DFT results

[DFT-PBEsol] orthorhombic SiGeO4 (Cmmm): calculated lowest direct band-gap energy E_dir = 2.659 eV
[DFT-HSE06] monoclinic CuSbCl4 (P2/m), on the lattice of CuSbBr4: calculated lowest direct band-gap energy E_dir = 1.187 eV
[DFT-HSE06] monoclinic CdZn3Se4 (cadmium zinc selenide) (Pm): calculated lowest direct band-gap energy E_dir = 2.184 eV [observed: CdZn3Se4 (alloy, F-43m): band gap = 2.46 eV (film, 15 K, photoluminescence)]
[GW (G0W0@PBE)] tetragonal HZO (P-4m2), at 9 GPa: calculated lowest direct band-gap energy E_dir = 6.057 eV
[PW91] trigonal InB2AlN4 (P3m1): calculated lowest direct band-gap energy E_dir = 0.619 eV
[revTPSS] cadmium(II) chloride, atomically thin sheet, +3% uniaxial strain in its plane, at right angles to a shortest lattice vector: calculated lowest direct band-gap energy E_dir = 4.160 eV
[r²SCANh] Sr3SiSe (P3m1): calculated lowest direct band-gap energy E_dir = 1.336 eV
[DFT-PBE] orthorhombic silver sulphide (Cmcm), +3% uniaxial strain along [100], other dimensions held: calculated lowest direct band-gap energy E_dir = 1.242 eV [observed: unstrained Ag2S (P21/c): band gap = 1.1 eV (approximate value)]
[PBE0] h-boron nitride, at 6 GPa: calculated lowest direct band-gap energy E_dir = 5.042 eV [observed: BN (hexagonal layered, P63/mmc): smallest direct gap = 6.36 eV (film, 300 K, photocurrent excitation spectroscopy)]
[HSE06@PBE] rhombohedral Ge3SiO8 (R-3), +2.4% biaxial strain in the (0001) plane, other dimensions held: calculated lowest direct band-gap energy E_dir = 2.636 eV
[PBEsol+U] scheelite-type lutetium orthovanadate (I41/a): calculated lowest direct band-gap energy E_dir = 2.716 eV [observed: LuVO4 (I41/amd): band gap = 3.76 eV (optical absorption)]
[PBE0@PBE] indium monoselenide, atomically thin sheet, +2.4% uniaxial strain in its plane, at right angles to a shortest lattice vector: calculated lowest direct band-gap energy E_dir = 2.655 eV
[DFT-HSE06] orthorhombic potassium tritelluride (Pnma) (remark: doubtful: the k-points may have missed a band edge, or a crossing of bands): calculated lowest direct band-gap energy E_dir = 1.568 eV
[DFT-r2SCAN] WO2 (P63/mmc): calculated lowest direct band-gap energy E_dir = 1.604 eV
[DFT-r2SCAN] AlB3P4 (P-43m), +1.5% uniaxial strain along [111]: calculated lowest direct band-gap energy E_dir = 1.004 eV
[LDA (VWN)] rhombohedral Pb4SnS4Te (R3m) (remark: doubtful: the gap is so narrow that the bands may be crossed or inverted): calculated lowest direct band-gap energy E_dir = 0.139 eV
[GW (G0W0@PBE)] monoclinic W2Se3S (Cm), -3% biaxial strain in the (100) plane: calculated lowest direct band-gap energy E_dir = 1.505 eV
[GW (G0W0@PBE)] Mg4HfN4 (P-43m): calculated lowest direct band-gap energy E_dir = 3.578 eV
[DFT-HSE06] La2Si2O7 (P21/m), +0.5% biaxial strain in the (001) plane: calculated lowest direct band-gap energy E_dir = 6.680 eV
[DFT-HSE06] trigonal WMoSeSTe2 (P3m1), +0.8% uniaxial strain along [11-20]: calculated lowest direct band-gap energy E_dir = 1.270 eV
[DFT-PBEsol] monoclinic In3AlN4 (indium aluminum nitride) (Pc), +2% biaxial strain in the (001) plane: calculated lowest direct band-gap energy E_dir = 0.218 eV
[PBE+SOC] tetragonal InGaPAs (P-4m2), +1.5% biaxial strain in the (001) plane: calculated lowest direct band-gap energy E_dir = 0.332 eV
[DFT-PBE] tetragonal PbHfO2S (P4/mmm), at 10 GPa: calculated lowest direct band-gap energy E_dir = 1.399 eV
[r²SCAN+SOC] hexagonal lanthanum nitride (P63mc), on the lattice of AcN: calculated lowest direct band-gap energy E_dir = 1.987 eV